* LiScHf4Zr15O39 (P1): r²SCAN volume 11.8 Å³ per atom
* AsMg6N2P (I-42m, no. 121): r²SCAN+rVV10 volume 14.6 Å³ per atom
* Al2O7Si2 (P-1, no. 2): r²SCAN volume 10.4 Å³ per atom
* CsHf6Se2Te2 (P-4m2, no. 115): r²SCAN+rVV10 volume 27.8 Å³ per atom
* Tl2GeF6 (R-3m): r²SCAN volume 16.7 Å³ per atom
* Be4CuPt (F-43m, no. 216): r²SCAN volume 9.4 Å³ per atom
* As2Ga4O9 (Pbam, no. 55): HSE volume 12.4 Å³ per atom
* Li2ZnSe2 (Pmm2): r²SCAN+rVV10 volume 19.6 Å³ per atom
* Bi2C3TaZr3 (P3m1, no. 156): r²SCAN volume 18.1 Å³ per atom
* NiPt3 (R-3m, no. 166): r²SCAN volume 14.4 Å³ per atom
* BaPb26Se27 (Fm-3m, no. 225): HSEsol volume 28.6 Å³ per atom
* Mo6NiTe8 (P-1, no. 2): r²SCAN volume 24.2 Å³ per atom
* Ca4Ni3O8(O2)2 (P-1): r²SCAN+U+rVV10 volume 11.8 Å³ per atom
* As32Cd7GaMg8MoSn15 (P1, no. 1): r²SCAN+rVV10 volume 27.3 Å³ per atom
* lead bromide (P-3m1, no. 164): HSE06+D3 volume 34.1 Å³ per atom; vs experiment: PbBr2 (Pnma): volume 30.34 Å³/atom (diffraction)
* CsO2Sc (P2_1/m, no. 11): r²SCAN+rVV10 volume 16.7 Å³ per atom
* CuNaSe (P6_3/mmc, no. 194): r²SCAN volume 19.9 Å³ per atom; vs experiment: CuNaSe (P4/nmm): volume 19.11 Å³/atom (diffraction)
* As3Ba2Cu4P2Ru2 (I4/mmm, no. 139): r²SCAN volume 19.2 Å³ per atom
* ordered K1.5Na1.5Be2ZnP3 (C2/m, no. 12): r²SCAN volume 19.9 Å³ per atom
* Ag2GeHgS4 (Pc, no. 7): r²SCAN volume 23.2 Å³ per atom
* Cu3Ga8Ir3 (R-3m, no. 166), treated as non-magnetic: r²SCAN volume 14.8 Å³ per atom
* CoGe2Ni (Pmn2_1, no. 31): r²SCAN volume 13.1 Å³ per atom
* Hf3N5RbTi (R3m, no. 160): r²SCAN volume 12.8 Å³ per atom
* InMgPt (F-43m, no. 216): r²SCAN volume 21.0 Å³ per atom
* Ag8Al7MgO16 (R-3m, no. 166): r²SCAN volume 11.1 Å³ per atom
* tungsten disulfide (P-62c, no. 190): vdW-DF3-opt2 volume 18.6 Å³ per atom; vs experiment: WS2 (R3m): volume 17.74 Å³/atom (diffraction)
* AlCoSi2Te6 (R3, no. 146): r²SCAN+rVV10 volume 27.2 Å³ per atom
* AlFeRh2 (Fm-3m, no. 225): r²SCAN volume 13.3 Å³ per atom
* CuLuS3Sr (Cmcm, no. 63): r²SCAN volume 21.1 Å³ per atom; vs experiment: volume 21.15 Å³/atom (298 K, diffraction)
* Cu2O5Re (P-1, no. 2): r²SCAN volume 13.4 Å³ per atom
* Ni5IrTe4 (Pm): r²SCAN volume 17.9 Å³ per atom
* Ba3S5Sn (P4/ncc, no. 130): r²SCAN+rVV10 volume 28.4 Å³ per atom